Calculated properties

Task: estimate the PET-MAD-S 1.6 (machine-learned potential) result for hcp Lu (under 2 GPa pressure).
Answer: lowest optical phonon at the zone centre (negative if imaginary) 53.49 cm⁻¹

Q: What does PET-OMat-S (machine-learned potential) give for CoNiSi2 [P4/mmm]?
A: The volume is 10.9 Å³ per atom.

Q: What does RPBE give for cubic InP [No. 216] (ε_biax = -1.5% in the (001) plane)?
A: The electron effective mass is 0.04 electron masses.
In experiments on unstrained InP (F-43m), the electron mass is 0.077 m_e (at Γ).

Q: What does DFT (PBEsol) give for the calcium magnesium antimonide CaMg2Sb2 [No. 164] (ε_biax = -0.5% in the (0001) plane) (remark: without LO-TO splitting)?
A: The highest zone-center phonon is 245 cm⁻¹.

Q: What does HSE06@PBE give for zinc-blende BP?
A: The calculated band gap is 1.97 eV.
Experimentally, it has a band gap of 2.0 eV (298 K).

Q: What does DFT (r2SCAN) give for hexagonal close-packed Y (ε_biax = +0.75% in the (11-20) plane)?
A: The density of states within about 0.2 eV of the Fermi level is 1.895 states/eV per atom, the mean Fermi velocity is 2.754 10⁵ m/s, the energy relative to the unstrained cell is 0.966 meV/atom and the mean in-plane stress, positive in tension is 0.606 GPa.

Q: What does WC give for zinc-blende GaSb [No. 216] (under 4 GPa pressure)?
A: The hole mass (harmonic mean over directions) is 0.061 m_e.
Experimentally, GaSb (F-43m) at ambient pressure has a hole mass of 0.39 m_e (300 K).

Q: What does PET-MAD-S 1.6 (machine-learned potential) give for AlB2-type B2Y (ε_biax = +1.5% in the (10-10) plane)?
A: The energy relative to the unstrained cell is 6.087 meV/atom and the mean in-plane stress, positive in tension is 5.168 GPa.

Q: What does DFT (PBE) give for TiP-type ZrAs [P63/mmc] (+1.2% biaxial strain in the (0001) plane)?
A: The density of states within about 0.2 eV of the Fermi level is 0.321 states/eV per atom.

Task: estimate the PET-OMat-S (machine-learned potential) result for the niobium aluminum nitride NbAlN2 [No. 156].
Answer: volume 12.0 Å³ per atom

Q: What does DFT (r2SCAN) give for hexagonal close-packed Os (ε_biax = -0.8% in the (0001) plane)?
A: The density of states within about 0.2 eV of the Fermi level is 0.565 states/eV per atom, the mean Fermi velocity is 8.337 10⁵ m/s, the energy relative to the unstrained cell is 5.193 meV/atom and the mean in-plane stress, positive in tension is -7.736 GPa.

Task: estimate the DFT (PBEsol) result for the hafnium ruthenium nickel silicide HfRuNiSi2 [No. 119].
Answer: bulk modulus 204 GPa

Task: estimate the SCAN result for CNNaO [No. 160].
Answer: formation energy -1.09 eV per atom
Measurements on it find a formation enthalpy of -405 kJ/mol (298.15 K, critically evaluated thermochemical data).

Task: estimate the DFT (PBEsol) result for rock-salt PbTe [Fm-3m] (remark: without LO-TO splitting).
Answer: highest zone-center phonon 44 cm⁻¹
As measured, it has a highest zone-centre phonon of 25.81 cm⁻¹ (rocksalt, single crystal, 100 K, inelastic neutron scattering).

Task: estimate the DFT (PBEsol) result for fcc Zr.
Answer: volume 22.2 Å³ per atom
As measured, Zr (Im-3m) has a volume of 23.72 Å³/atom (diffraction).

Task: estimate the DFT (LDA) result for the yttrium gallium nitride Y3GaN4 [No. 115] (at the lattice parameters of In3GaN4).
Answer: calculated band gap 1.28 eV

Task: estimate the DFT (LDA) result for L21 AlHfPd2.
Answer: density of states within about 0.2 eV of the Fermi level 0.587 states/eV per atom and mean Fermi velocity 4.752 10⁵ m/s

Q: What does DFT (PBEsol) give for the rubidium lutetium selenide RbLuSe2 [No. 166] (at the lattice parameters of RbLuS2)?
A: The calculated smallest direct gap is 2.317 eV.

Task: estimate the optB88-vdW result for MoTaC2 [R3m] (remark: doubtful: it includes the strain energy of another functional's geometry).
Answer: formation energy 0.11 eV per atom

Task: estimate the DFT (r2SCAN) result for the lithium zinc germanide Li2ZnGe [No. 216].
Answer: volume 14.3 Å³ per atom
When it is measured, the volume is 14.28 Å³/atom (diffraction).

Task: estimate the DFT (PBEsol) result for intermetallic Zn3In2 [No. 166] (remark: without LO-TO splitting).
Answer: highest zone-center phonon 207 cm⁻¹

Q: What does DFT (PBEsol) give for rock-salt LaTe (under 1.5 GPa pressure)?
A: The lattice constant a is 6.342 Å, the density is 6.939 g/cm³, the mean distance to the nearest neighbour is 3.171 Å, the shortest distance from Te to its first shell of neighbours is 3.171 Å, the longest distance from Te to its first shell of neighbours is 3.171 Å and the change in volume is -2.267 %.
Experiment gives LaTe (cubic, Fm-3m) at ambient pressure a density of 6.68 g/cm³ (theoretical density). Experiment gives LaTe (rock-salt, Fm-3m) at ambient pressure a = 6.41 Å.

Task: estimate the DFT (LDA) result for antifluorite Rb2S (under 6 GPa pressure).
Answer: volume 29.4 Å³ per atom
As measured, Rb2S (Fm-3m) at ambient pressure has a volume of 37.31 Å³/atom (diffraction).

Q: What does DFT (PBEsol) give for face-centered cubic Pt?
A: The lattice constant a is 3.916 Å, the density is 21.57 g/cm³, the mean distance to the nearest neighbour is 2.769 Å and the mean distance from Pt to its 12 nearest neighbours is 2.769 Å.
Experimentally, it has a = 3.924 Å (fcc) and a density of 21.4 g/cm³ (fcc, 293 K).

Q: What does DFT (PBEsol) give for B2 HfRu [No. 221]?
A: The density is 14.14 g/cm³, the mean distance to the nearest neighbour is 2.773 Å, the lattice constant a is 3.202 Å and the mean distance from the Hf site to its 8 nearest neighbours is 2.773 Å.
Experiment gives it a = 3.225 Å (diffraction).

Task: estimate the mBJ result for the potassium gold oxide K3AuO [No. 221] (ε_biax = -1% in the (001) plane) (remark: doubtful).
Answer: electron effective mass 0.51 electron masses

Task: estimate the PET-OMAD-S (machine-learned potential) result for ordered Al0.25In0.75Sb [No. 215].
Answer: shear modulus (Hill average) 21.80 GPa, Young's modulus (Hill average) 55.73 GPa, highest zone-centre vibration of the computed cell 285.2 cm⁻¹, energy of mixing from AlSb and InSb in the F-43m structure 6.229 meV/atom, Poisson's ratio (Hill average) 0.278 and Vickers hardness (empirical estimate) 3.291 GPa

Q: What does DFT (PBE) give for CN2NbW2 [No. 187]?
A: The calculated band gap is 0.00 eV.

Q: What does DFT (r2SCAN) give for the strontium silicide SrSi2 [No. 164]?
A: The elastic constant C13 is 30.67 GPa, the elastic constant C33 is 77.56 GPa, the elastic constant C44 is 46.52 GPa, the Drude plasma energy (mean over directions) is 2.932 eV, the Drude plasma energy (in the basal plane) is 3.154 eV and the Drude plasma energy (along c) is 2.427 eV.

Task: estimate the DFT (PBEsol) result for hcp Re [P63/mmc] (at 7.5 GPa).
Answer: resistivity times mean free path, ρλ (along c) 4.433 10⁻¹⁶ Ω m²

Task: estimate the WC result for ordered K2Te0.5Se0.5 [No. 123].
Answer: calculated band gap 2.07 eV

Q: What does DFT (LDA) give for half-Heusler PdSbSc [No. 216]?
A: The volume is 20.1 Å³ per atom.